[DFT (PBEsol)] NiCoSrBaO₆ (F4̄3m, #216): atomic volume = 11.2 Å3/atom
[CHGNet 0.3.0+D3(BJ) (machine-learned potential)] barium hexafluoronickelate(IV) (BaNiF₆) (R3̄, #148): lowest zone-center optical phonon frequency (negative if imaginary) = 61.35 cm⁻¹
[HSE06+BSE] ordered Sc₁.₅Ga₀.₅YN₃ (P3m1, #156), constrained to the Sc₃In₂GaN₆ lattice: n at 589 nm including e–h interaction = 2.617
[TASK] AgZnVS3O (P1): effective mass of electrons = 0.85 mₑ
[HSE06 hybrid DFT] BAl₄Sb₃As₂ (R3m, #160): ΔE_f = -0.07 eV/atom
[HSE06 hybrid DFT] ordered ScP₀.₂₅As₀.₇₅ (Cmmm, #65), uniaxially strained by -3% along [010]: density of states within about 0.2 eV of the Fermi energy = 0.082 states/eV per atom, E_strain = 12.60 meV per atom, uniaxial stress (+ tensile, − compressive) = -7.105 GPa
[DFT (PBEsol)] HgPbTeSe (Cm, #8): ΔE_f = -0.18 eV/atom
[DFT (PBEsol)] MoCrSi₄C₆ (P3m1, #156): density of states within about 0.4 eV of the Fermi energy = 0.286 states/eV per atom, spin polarization around the Fermi energy = 15.16 %, maximum atom-resolved spin moment = 1.674 μB
[DFT (PBEsol)] Al₃In₂N₄Sb (R3m, #160): ΔE_f = -0.36 eV/atom
[HSE06 hybrid DFT] ZnTaN2 (I41/amd): ΔE_f = -0.53 eV/atom
[EAM (force field)] ZrPdAg (P4/nmm): lowest zone-center optical phonon frequency (negative if imaginary) = 82.81 cm⁻¹
[DFT (PBEsol)] Al₂Fe₃Ge (P3̄m1, #164): total magnetic moment per atom = 0.16 μB per atom
[HSE06 hybrid DFT] CoPdGe4 (R-3m) (remark: without LO-TO splitting): highest-frequency Γ mode without LO–TO splitting = 250 cm⁻¹
[r2SCAN meta-GGA] zinc-blende boron arsenide, at 12 GPa (remark: without LO-TO splitting): highest-frequency Γ mode without LO–TO splitting = 750 cm⁻¹ [observed: BAs (zinc blende, F-43m) at ambient pressure: highest zone-centre phonon 698 cm⁻¹ (single crystal, 294 K, Raman spectroscopy)]
[DFT (PBEsol)] Co3Cu2Ge (Cmmm): total magnetic moment per atom = 0.51 μB per atom
[r2SCAN meta-GGA] Co3Pt6CuNi2 (C2/m): crystallographic density D_x = 15.77 g/cm³, average nearest-neighbor distance = 2.627 angstrom, unit cell dimension a = 4.669 angstrom, lattice constant b = 8.088 angstrom, lattice constant c = 8.665 angstrom, conventional unit cell angle β = 100.3 deg